Calculated properties

L12 Ir3V, P = 3 GPa
functional: MS2
electronic density of states near the Fermi level (within about 0.2 eV): 0.466 states/eV per atom
Fermi-surface average of vF: 5.305 10⁵ m/s

EuBi2O4I in P4/mmm
functional: PBEsol
unit-cell edge length a: 3.924 angstrom
c: 9.533 angstrom
crystallographic density Dx: 8.609 g/cc
mean NN distance: 2.431 angstrom
lab value: a = 3.932, c = 9.582 Å (diffraction)

AgPtSc2 in P4/mmm, No. 123, in the unit cell of Sc2NiAg
functional: SOGGA
calculated VBM–CBM gap: 0.0 eV

Au5Cu in P-3m1, No. 164
functional: r2SCAN
average volume per atom: 17 Å³/atom

IrNb2Pt5 in I4/mmm, No. 139
functional: HISS
average volume per atom: 15 Å³/atom

Bi2La2NiPt in P-4m2, No. 115
functional: HSE06
remark: doubtful: it includes the strain energy of another functional's geometry
excess enthalpy over a mechanical mixture of F-43m LaNiBi and F-43m LaPtBi: 12.53 meV per atom

ε-Fe2N-type divanadium carbide
functional: PBEsol
stiffness matrix element C33: 460.4 GPa
stiffness matrix element C44: 141.4 GPa
Poisson's ratio νH in the Hill approximation: 0.278
polycrystalline P-wave velocity: 8.709 km/s
polycrystalline transverse sound velocity: 4.831 km/s
Debye characteristic temperature from elastic data: 728.9 K
lab value: V2C (phase not stated): Debye temperature 490 K (calorimetric, low-temperature specific heat)

Ga2AlAsP4 in Amm2
functional: r2SCAN
remark: without LO-TO splitting
top zone-centre optical mode: 455 cm^-1

NiAs-type scandium monotelluride in P6_3/mmc, No. 194, (11-20)-plane biaxial strain: +1%
functional: HSE06
calculated VBM–CBM gap: 0.0 eV

Al6NP5 in P3m1
functional: HSE06
calculated VBM–CBM gap: 1.5 eV

chalcopyrite AgSe2Tl
functional: HISS
average volume per atom: 29 Å³/atom
lab value: AgSe2Tl (P-31m): volume 28.01 Å³/atom (diffraction)

InO6SbSr2 in C2/m, No. 12
functional: PBEsol
Debye characteristic temperature from elastic data: 429.8 K

CoSbSn in F-43m, No. 216
functional: PET-OMat-S (machine-learned potential)
ΔHf: 0.0 eV per atom

CaSeSnSr2Te3 in Pm, No. 6
functional: r2SCAN
ΔHf: -1.6 eV per atom

MgCo2Al3 in P4/mmm
functional: PBEsol
ΔHf: -0.4 eV per atom

Rb4ZnP2 in R-3m
functional: r2SCAN
crystallographic density Dx: 2.896 g/cc
mean NN distance: 2.919 angstrom
unit-cell edge length a: 5.895 angstrom
c: 26.82 angstrom
average of the 2 shortest interatomic distances from the Zn site: 2.198 angstrom

Sc6AlGaSi4 in C2/m, +1.6% biaxial strain in the (001) plane
functional: WC
electronic density of states near the Fermi level (within about 0.4 eV): 0.582 states/eV per atom

MgS2Se2Zn3 in Amm2, No. 38
functional: PBEsol
average volume per atom: 22 Å³/atom

scheelite-type yttrium orthovanadate
functional: r²SCAN0
calculated VBM–CBM gap: 5.7 eV
lab value: YVO4 (I41/amd): band gap 3.7 eV (host lattice of activated phosphor)

MgAl2TiO6 in R-3
functional: PET-OMat-S (machine-learned potential)
isotropic shear modulus μ (Hill approximation): 85.14 GPa
polycrystalline Young's modulus (Hill): 210.7 GPa
stiffness matrix element C11: 371.5 GPa
stiffness matrix element C12: 102.2 GPa
stiffness matrix element C13: 41.31 GPa
stiffness matrix element C33: 183.2 GPa

Ag2K2S4Ti in C222, No. 21
functional: PBEsol
hole effective mass (harmonic mean over directions): 0.759 m0
isotropic shear modulus μ (Hill approximation): 8.30 GPa
polycrystalline Young's modulus (Hill): 22.69 GPa
Poisson's ratio νH in the Hill approximation: 0.366
polycrystalline P-wave velocity: 3.312 km/s

GePb2Te3 in P-3m1, No. 164, P = 6 GPa
functional: HSE06
average volume per atom: 29 Å³/atom

La2PdSn3 in Cm, No. 8
functional: PBEsol
remark: without LO-TO splitting
top zone-centre optical mode: 193 cm^-1

CdCl6Na2Sr in Fm-3m, No. 225
functional: PBEsol
effective mass of electrons: 0.43 m0